We ran HSE06 hybrid DFT on monoclinic Ga$_2$SrO$_4$ [P2$_1$/c, monoclinic] and found that its calculated E$_g$ is 4.92 eV. Experiment gives Ga2SrO4 (phase not stated) an optical gap of 4.7 eV (optical absorption).
When alpha-WCl$_6$ is calculated with HSE06 hybrid DFT, the calculated E$_g$ is 2.94 eV.
When orthorhombic Sn$_3$HgCs$_2$Se$_8$ [P2$_1$2$_1$2$_1$, orthorhombic] (r2SCAN+rVV10 optimized structure) is calculated with HSE06 hybrid DFT, the calculated E$_g$ is 1.87 eV. Experiment gives it a band gap of 1.96 eV (orthorhombic).
When 2H-WSe$_2$ is calculated with SCAN, the calculated E$_g$ is 1.33 eV. When WSe2 (P63/mmc) is measured, the band gap is 1.21 eV (indirect, bulk).
When cubic Ta$_2$Sn$_2$O$_7$ [Fd$\bar{3}$m, cubic] (at the r2SCAN geometry) is calculated with mTASK, the calculated E$_g$ is 1.94 eV.
We ran PBE0 on monoclinic Pb$_2$Nb$_2$O$_{15}$Se$_4$ [C2/c, monoclinic] (at the r2SCAN geometry) and found that its calculated E$_g$ is 4.59 eV. In experiments on Pb2Nb2O15Se4 (monoclinic), the band gap is 3.15 eV.
We ran HSE06 with spin-orbit coupling on bixbyite Sc$_2$O$_3$ (at the r2SCAN geometry) and found that its calculated E$_g$ is 5.68 eV. Measurements on Sc2O3 (Ia-3) find a band gap of 6.0 eV (cubic).
We ran G₀W₀@r2SCAN on CsCl-type TlBr [Pm-3m] (on the r2SCAN+rVV10 structure) and found that its calculated E$_g$ is 3.27 eV. In experiments on it, the band gap is 2.68 eV (CsCl type).
When trigonal Nb$_2$MgBa$_3$O$_9$ [P$\bar{3}$m1, trigonal] is calculated with HSEsol, the calculated E$_g$ is 4.35 eV.
When Na2In2GeS6 [Cc] (on the r2SCAN+rVV10 structure) is calculated with HISS, the calculated E$_g$ is 3.87 eV. Measurements on it find a band gap of 3.17 eV (powder, 298 K, UV-vis diffuse reflectance).
When monoclinic WO3 [P21/c] (on the r2SCAN structure) is calculated with CAM-B3LYP, the calculated E$_g$ is 5.93 eV. In experiments on it, the band gap is 2.8 eV (approximate).
When Ba2B6O9(OH)4 [P21] (on the r2SCAN structure) is calculated with PBEsol-1/2, the calculated E$_g$ is 8.40 eV.
When rutile MgF$_2$ [P4$_2$/mnm, tetragonal] is calculated with HSEsol, the calculated E$_g$ is 9.43 eV. Measurements on MgF2 (P42/mnm) find a band gap of 12.0 eV.
We ran HSE06 hybrid DFT on Cs2AgBiBr6 [Fm-3m] (on the r2SCAN+rVV10 structure) and found that its calculated E$_g$ is 2.08 eV. Experimentally, it has an optical gap of 1.87 eV (an indirect gap, at room temperature, from the optical absorption onset).
We ran G₀W₀@r2SCAN on orthorhombic Nb$_3$KO$_8$ [Cmcm, orthorhombic] (at the r2SCAN geometry) and found that its calculated E$_g$ is 4.63 eV. Measurements on Nb3KO8 (Cmcm) find a band gap of 3.7 eV (powder).
When argyrodite Ag$_8$GeS$_6$ (at the r2SCAN geometry) is calculated with HISS, the calculated E$_g$ is 2.02 eV. Measurements on Ag8GeS6 (Pna21) find a band gap of 1.39 eV (single crystal, photocurrent quantum yield spectra).